Simulation summary

Task: estimate the r²SCAN result for Li2RuNbO6 [P2/c].
Answer: largest transfer integral within the frontier d-band manifold 0.275 eV, energy spread of the frontier d-orbital levels 0.04 eV, bandwidth W of the frontier d states 1.65 eV and dimensionality of the strong-hopping network 1

Task: estimate the r²SCAN result for Sc3O4 [P2/c].
Answer: average volume per atom 12.1 A^3/atom

Task: estimate the r²SCAN+U result for Ba8Mn3Os4WO24 [Pm-3m].
Answer: theoretical density 7.97 g cm⁻³, ΔE vs. competing phases 41 meV per atom and DOS at the Fermi level 0.08 per eV per atom

Task: estimate the DD-r²SCANH with spin-orbit coupling result for Bi2O3 [P42/m].
Answer: offset of the lowest direct gap above the band gap computed with DD-r²SCANH 0.74 eV

Q: What does r²SCAN give for Sc16RhGa6Al9 [Fm-3m]?
A: The K_0 is 85 GPa.

Q: What does r²SCAN+U give for Mn3WO6 [Pa-3]?
A: The largest atomic magnetic moment is 4.06 Bohr magnetons, the magnetization is 0.00 T and the energy advantage of parallel spin alignment over the best alternative arrangement is -47 meV per magnetic atom.
Measurements on Mn3WO6 (Ni3TeO6-type, R3) find an ordered moment of 4.2 μB (for Mn, 5 K, neutron powder diffraction).

Q: What does r²SCAN give for HfTi2Fe2Rh3Sn3 [Imm2]?
A: The E_f is -0.56 eV atom⁻¹.

Q: What does r²SCAN give for a (120)-oriented surface of Sr4CaFe5O15 [P4/m]?
A: The γ_surf is 1.17 J m-2.

Q: What does r²SCAN give for Sn2Sb2O5 [C222_1]?
A: The net spin moment is 0.00 μB/atom.

Task: estimate the r²SCAN result for the (010) surface of KNa2LiGe2Si2 [Pnma].
Answer: γ_surf 0.36 J m-2

Task: estimate the r²SCAN result for Zn2InSbN4 [I-4].
Answer: E_f -0.02 eV atom⁻¹

Q: What does r²SCAN give for W3CrPt8 [Cmmm] (remark: the magnetic order is undecided)?
A: The net spin moment is 0.18 μB/atom.

Task: estimate the r²SCAN result for CdAl2GeP4 [I-4].
Answer: net spin moment 0.00 μB/atom

Task: estimate the r²SCAN+rVV10 result for CdZnB2As4 [I-42m].
Answer: average volume per atom 17.9 A^3/atom

Q: What does r²SCAN give for a (20-1)-oriented surface of Mg2MnNi2Ga [C2]?
A: The γ_surf is 1.49 J m-2.

Q: What does r²SCAN give for Fe4NiRh [P4/mmm]?
A: The K_0 is 192 GPa.

Q: What does r²SCAN+rVV10 give for LiFeSe2 [P3m1]?
A: The K_0 is 38 GPa.

Task: estimate the r²SCAN+rVV10 result for K4LiBi11Fe12O38 [F-43m].
Answer: theoretical density 6.55 g cm⁻³, ΔE vs. competing phases 114 meV per atom and energy of cohesion 4.52 eV atom⁻¹

Task: estimate the r²SCAN+rVV10 result for Ge3MoSe6 [P1].
Answer: theoretical density 5.17 g cm⁻³, ΔE vs. competing phases 39 meV per atom and energy of cohesion 3.81 eV atom⁻¹

Task: estimate the r²SCAN result for Y3Ni6N [C2/m] (remark: the magnetic order is undecided).
Answer: largest atomic magnetic moment 0.46 Bohr magnetons, magnetization 0.11 T, magnitude of the spin polarisation P at the Fermi energy 32 % and energy advantage of parallel spin alignment over the best alternative arrangement 0.0 meV per magnetic atom

Q: What does r²SCAN give for Ba3CS [C2/m] (remark: the magnetic order is undecided)?
A: The largest atomic magnetic moment is 0.10 Bohr magnetons, the magnetization is 0.04 T and the magnitude of the spin polarisation P at the Fermi energy is 33 %.

Q: What does PBEsol+DMFT at 600 K with a fixed double counting, paramagnetic give for Ti4Mn6GeSi [P-3m1] (double counting: fixed, bands: pbesol, kelvin: 600)?
A: The band gap of the paramagnetic state from DMFT is 0.0 eV, the DMFT mass renormalization is 2.00, the Sommerfeld coefficient γ per formula unit from DMFT is 63.4 mJ/(mol K²), the largest long-time local moment (z component, paramagnetic DMFT) is 0.94 Bohr magnetons and the maximum root-mean-square z component of the instantaneous local moment in DMFT is 2.24 Bohr magnetons.

Q: What does r²SCAN give for the (0001) surface of LiLaSe2 [R-3m]?
A: The ionisation energy is 5.20 eV.

Q: What does r²SCAN+rVV10 give for PdHf2O6 [P321]?
A: The theoretical density is 8.80 g cm⁻³, the ΔE vs. competing phases is 57 meV per atom and the energy of cohesion is 6.57 eV atom⁻¹.